DFT results

In the lab, undoped Ag2SnSe3 (phase not stated) shows a band gap of 0.81 eV (293 K, photoelectric gap, photoconductivity). At the HSE level, sodium substituting for silver (site 1 of 3) in Ag₂SnSe₃ (Fdd2, no. 43) (1 out of 8) (remark: doubtful) shows a calculated widest gap near the Fermi level of 0.511 eV.
When MgSiP2 (I-42d) is measured, the band gap is 2.34 eV (chalcopyrite, UV-vis-NIR transmittance). According to r2SCAN+rVV10, chalcopyrite MgSiP₂ (I4̄2d, no. 122) has a calculated widest gap near the Fermi level of 1.541 eV and a calculated gap between filled and empty levels of 1.541 eV.